Crystal & Space group & Case & Theory & Remark & Result & measured \\
\hline
Ca$_2$PdAu & P2$_1$/m, no. 11 & (010)-oriented surface, t$_{film}$ = 8.9 Å & r2SCAN+SOC & - & density of states within about 0.2 eV of the Fermi energy 0.475 states/eV per atom & - \\
HfZr$_6$C$_2$N$_5$ & Imm2, no. 44 & B$_\text{C}$ (next to 2 Hf and 4 Zr), 1 of 4 replaced & r2SCAN meta-GGA & - & a 3.273 Å; unit-cell parameter b 4.618 Å; lattice constant c 22.93 Å; average distance from the dopant site to its 6 nearest neighbors 2.321 Å; lattice volume change on a per-atom basis 0.800 % & - \\
LiPtPd$_2$ & Cmmm, no. 65 & - & r2SCAN-L & - & density of states within about 0.4 eV of the Fermi energy 0.774 states/eV per atom & - \\
Na2SO3 & P-3 & neutral S vacancy, 36-atom cell & r2SCAN0 & - & calculated largest gap near E$_F$ 2.671 eV; calculated HOMO-LUMO gap 0.000 eV; total magnetic moment per cell 4 μ_B; max. atomic spin moment m$_s$ 1.274 μ_B & - \\
La$_8$Sb$_2$Te$_4$SeS & C2/m, no. 12 & - & HSE06 hybrid DFT & doubtful: it includes the strain energy of another functional's geometry & enthalpy of formation -1.9 eV per atom & - \\
Sr$_5$Nb$_3$VO$_{15}$ & P3m1, no. 156 & - & DFT (PBEsol) & - & volume per atom 13 Å³/atom & - \\
CoIn & P6/mmm, no. 191 & Mg$_\text{In}$ (site 2 of 2), 1 of 18 replaced & r2SCAN meta-GGA & doubtful & total magnetic moment per cell 28.89 μ_B & - \\
Nb$_3$Ru & Cmcm, no. 63 & - & r2SCAN meta-GGA & - & density of states within about 0.2 eV of the Fermi energy 0.577 states/eV per atom & - \\
alpha-RhBi$_2$ & - & - & DFT (PBEsol) & - & volume per atom 24 Å³/atom & volume 24.14 Å³/atom (diffraction) \\
PtSbSe & Pmn2$_1$, no. 31 & (010)-oriented surface, t$_{film}$ = 10.3 Å & r2SCAN meta-GGA & - & vacuum work function 4.4 eV & - \\
SrAg$_3$Ga & I4mm, no. 107 & (100)-oriented surface, t$_{film}$ = 4.7 Å & r2SCAN+SOC & - & density of states within about 0.2 eV of the Fermi energy 0.517 states/eV per atom & - \\
V$_5$Mo$_4$Rh & P4/mmm, no. 123 & (101)-oriented surface, t$_{film}$ = 5.9 Å & HSE06 hybrid DFT & - & density of states within about 0.2 eV of the Fermi energy 0.537 states/eV per atom & - \\
YSc2N3 & P4/nmm & (100) surface, 9.8 Å film & vdW-DF-cx & - & electron affinity (EA) 2.7 eV & - \\
Pb4Se3Te & P4/mmm & (110) surface, 12.4 Å film & HSE06 hybrid DFT & - & surface energy 0.1 J/m² & - \\
ilmenite magnesium titanium trioxide & - & Na$_\text{Ti}$, 1 of 8 replaced & DFT (PBEsol) & - & total magnetic moment per cell 3 μ_B; max. atomic spin moment m$_s$ 0.517 μ_B & - \\
Sb$_2$S$_3$ (antimony(III) sulfide) & P$\bar{1}$, no. 2 & Br$_\text{S}$ (site 1 of 6), 1 of 24 replaced & rVV10 & - & ΔE$_{sub}$ 0.3 eV & - \\